DFT results

PBEsol predicts that a neutral O vacancy (2-fold site) in BaSrGa4O8 (P-31m) (42-atom cell) has a calculated max. energy gap near E_F of 2.492 eV and a calculated E_gap (HOMO-LUMO) of 2.492 eV.
r2SCAN gives the (110) surface of orthorhombic Pd3Te2 (Cmcm, orthorhombic) (3.7 Å film) a workfunction of 4.67 eV.
r2SCAN predicts that Cd substituting for Hf in HfNi2Si2 (I4/mmm) (1 in 5) has a substitution energy of 3.66 eV.
PBEsol gives a neutral Pd vacancy in orthorhombic Rb2PdSSe (Imm2, orthorhombic) (35-atom cell) a total spin magnetic moment of the cell of 0.000 μB and a largest local magnetic moment (spin contribution) of 0.272 μB.
GAM predicts that V4SiSb2 (I4/mcm) has a DOS within ~0.4 eV of E_F of 0.918 states/eV per atom.
PBEsol predicts that Ge incorporated on the N sublattice in rock-salt aluminium nitride (1 in 27) has a substitution energy of 11.00 eV.
As measured, Ca3NiMnO6 (R-3c) has an ordered moment of 2.2 μB (for Mn, neutron powder diffraction). PBEsol gives rhombohedral Ca3NiMnO6 (R-3c, rhombohedral) (remark: not the ground state; doubtful: two programs disagree under PBEsol) a largest local magnetic moment (spin contribution) of 2.591 μB.
HSE06 gives monoclinic Co2Zr3Ge4 (C2/m, monoclinic) a calculated electronic band gap of 0.00 eV.